PET-OMAD-S (machine-learned potential) predicts that In<sub>3</sub>AlB<sub>2</sub>N<sub>6</sub> in P31m has a highest phonon frequency at q = 0 for the cell used in the calculation of 1038 cm-1.
GGA-PBEsol gives P substituting for C in HfZr2CN2 in P-3m1 (1 in 4) a substitutional energy of 1.18 eV.
GGA-PBEsol predicts that λ-LaBO<sub>3</sub> has a volume of 12.1 Å³ per atom. As measured, it has a volume of 12.39 Å³/atom (296 K, diffraction).
GGA-PBE predicts that W3SiGe5 in Fmm2 has an avg. distance from Ge to its 10 NNs of 2.730 Å.
GGA-PBE gives F<sub>O</sub> in GaAlO<sub>3</sub> in R3c (8.33% F) a calculated widest band gap in the vicinity of the Fermi level of 3.035 eV and a calculated electronic gap between occupied and empty levels of 0.000 eV. As measured, GaAlO3 (alloy, R-3c) has a band gap of 6.45 eV (film, XPS energy-loss onset).
r²SCAN gives the Ti<sub>2</sub>SiGe(010) surface in C2/m (5.4 Å film) an E<sub>vac</sub> − E<sub>F</sub> of 4.12 eV.
GGA-PBEsol predicts that S substituting for B (next to 2 B, 3 Fe and 4 Ni) in FeNiB2 in Pmn21 (1 in 16) (remark: doubtful: it includes the strain energy of another functional's geometry) has a substitutional energy of 2.62 eV.
GGA-PBEsol gives TaVN<sub>2</sub> in Imm2 an incompressibility of 356 GPa.